DFT results

Sr2CaTe3 [P-3m1] / WC / computed E_gap: 1.61 eV
BeZnS2 [Cm] / PET-MAD-S 1.6+D3(BJ) (machine-learned potential) / bulk modulus: 86 GPa
ScInAl2N4 [R3m] / B3LYP / computed E_gap: 3.14 eV
CaC2 [P42/mnm] / PET-OMAD-S (machine-learned potential) / volume per atom: 16.9 Å3/atom [measured: CaC2 (P-1): volume = 16.32 Å³/atom (diffraction)]
ZnSe [Fm-3m] / DFT (LDA) / volume per atom: 17.7 Å3/atom [measured: ZnSe (F-43m): volume = 22.76 Å³/atom (diffraction)]
ordered GeS0.5Te0.5 [Cm], (100)-plane biaxial strain: +1.5%, cell clamped out of plane / SevenNet-l3i5 (machine-learned potential) (remark: doubtful: it relaxed to a cell whose proportions differ from the given one's by over 8%; without LO-TO splitting) / ω_max(Γ): 210 1/cm
In2AlP2As [P3m1] / PET-MAD-S 1.6 (machine-learned potential) / formation energy: -0.46 eV atom⁻¹
CuPb2As3 [Cc], +3% equibiaxial strain in (010) / HISS+SOC / computed E_gap: 0.00 eV